Simulation summary

Calculations on ordered CaTe0.25Se0.75 (No. 166) with DFT (r2SCAN) yield a conduction-band effective mass of 0.39 m0. With DFT-PBEsol, we obtain for zinc(II) oxide (No. 176) (remark: without LO-TO splitting) an ω_max(Γ) of 629 cm-1. In experiments on ZnO (P63mc), the highest zone-centre phonon is 552 cm⁻¹ (the silent B1 mode, at 10 K, by inelastic neutron scattering, on a single crystal). Calculations on alpha-KrF2 (I4/mmm) with rVV10 yield a calculated smallest direct gap of 2.705 eV. With DFT (r2SCAN), we obtain for CoPtCu2 (C2/m) a cell volume per atom of 12.7 Å³/atom. Calculations on ordered Hf0.5Zr0.5Mo (No. 123) with DFT-PBEsol yield an incompressibility of 168 GPa. Calculations on Nb3Mn2Fe (P4/mmm) with PBEsol+DMFT yield a calculated VBM–CBM gap of 0.00 eV. Calculations on ZrSiO4 (I41/amd) with DFT-PBEsol yield a cell volume per atom of 10.9 Å³/atom. Experimentally, it has a volume of 10.90 Å³/atom (diffraction). Calculations on Rb2SrSnS4 (I-42m) (on the lattice of K2SrSnS4) with TASK yield a calculated VBM–CBM gap of 3.78 eV.